First-principles data

At the PET-OMAD-S (machine-learned potential) level, LiLuO<sub>2</sub> [I4<sub>1</sub>/amd] (remark: doubtful: it relaxed to a cell whose proportions differ from the given one's by over 8%; without LO-TO splitting) shows a highest optical phonon frequency at Γ of 460 cm⁻¹.

According to GGA-PBEsol, frankdicksonite (BaF<sub>2</sub>) (ε_[001] = +1.2%, uniaxial) (remark: without LO-TO splitting) has a highest optical phonon frequency at Γ of 248 cm⁻¹. As measured, unstrained BaF2 (fluorite, Fm-3m) has a highest zone-centre phonon of 240.9 cm⁻¹ (single crystal, 300 K, Raman spectroscopy).

At the PET-MAD-S 1.6 (machine-learned potential) level, β-Sn (at p = 3 GPa) (remark: without LO-TO splitting) shows a highest optical phonon frequency at Γ of 132 cm⁻¹. In experiments on Sn (beta-Sn, body-centred tetragonal, I41/amd) at ambient pressure, the highest zone-centre phonon is 125.1 cm⁻¹ (300 K, Raman scattering).

At the PET-OMat-S (machine-learned potential) level, fluorite-type NbH<sub>2</sub> [Fm-3m] (remark: without LO-TO splitting) shows a highest optical phonon frequency at Γ of 1282 cm⁻¹.

At the PET-OMat-S (machine-learned potential) level, HgZn<sub>2</sub>S<sub>3</sub> [I-4m2] (remark: without LO-TO splitting) shows a highest optical phonon frequency at Γ of 296 cm⁻¹.

At the r²SCAN level, RhIrAl<sub>2</sub> [P4/mmm] (remark: without LO-TO splitting) shows a highest optical phonon frequency at Γ of 430 cm⁻¹.

At the PET-OMat-S (machine-learned potential) level, Mo<sub>2</sub>RuCu [P4mm] (remark: without LO-TO splitting) shows a highest optical phonon frequency at Γ of 218 cm⁻¹.

At the GGA-PBEsol level, rock-salt LiCl [Fm-3m] (at 6 GPa) (remark: without LO-TO splitting) shows a highest optical phonon frequency at Γ of 308 cm⁻¹. Experiment gives LiCl (Fm-3m) a highest zone-centre phonon of 201 cm⁻¹ (film, far-infrared transmission).

According to MACE-MPA-0 (machine-learned potential), CaC2-type YC<sub>2</sub> (+2.25% [001]/[100] shear strain) (remark: without LO-TO splitting) has a highest optical phonon frequency at Γ of 1646 cm⁻¹.

At the GGA-PBEsol level, beta-HgS (at p = 3 GPa) (remark: without LO-TO splitting) shows a highest optical phonon frequency at Γ of 191 cm⁻¹. In the lab, HgS (F-43m) shows a highest zone-centre phonon of 177 cm⁻¹ (film, optical spectra).

According to PET-MAD-S 1.6 (machine-learned potential), Hf3CN2 [P-3m1] (remark: without LO-TO splitting) has a highest optical phonon frequency at Γ of 585 cm⁻¹.

According to GGA-PBEsol, hexagonal close-packed Mg (remark: without LO-TO splitting) has a highest optical phonon frequency at Γ of 255 cm⁻¹. Experimentally, Mg (P63/mmc) has a highest zone-centre phonon of 7.23 THz (hcp, 290 K, Γ3+ mode, from force-constant fit to measured phonon data).